{"formula": "GaGeTe", "sg": "P-3m1, trigonal", "xc": "HSE", "calculated band gap E_g [eV]": 1.26}
{"formula": "AgSeF5", "sg": "Fmm2", "xc": "HSE", "calculated band gap E_g [eV]": 4.69}
{"formula": "InNaBr2", "sg": "P4/mmm, tetragonal", "xc": "HSE", "calculated band gap E_g [eV]": 1.34}
{"formula": "LiScS2O8", "sg": "P-4, tetragonal", "xc": "HSE", "calculated band gap E_g [eV]": 6.49}
{"formula": "Na3As", "sg": "P6_3/mmc, hexagonal", "xc": "GW (G₀W₀@r²SCAN)", "calculated band gap E_g [eV]": 1.17}
{"formula": "ZrCaF6", "sg": "R-3, rhombohedral", "xc": "HSE", "calculated band gap E_g [eV]": 9.46}
{"formula": "ScSeI", "sg": "Pmmn, orthorhombic", "xc": "HSE", "calculated band gap E_g [eV]": 2.34}
{"formula": "In2S3", "sg": "Cm, monoclinic", "xc": "HSE", "calculated band gap E_g [eV]": 1.87, "experiment": "In2S3 (beta, tetragonal, I41/amd): band gap = 2.0 eV (single crystal, optical absorption)"}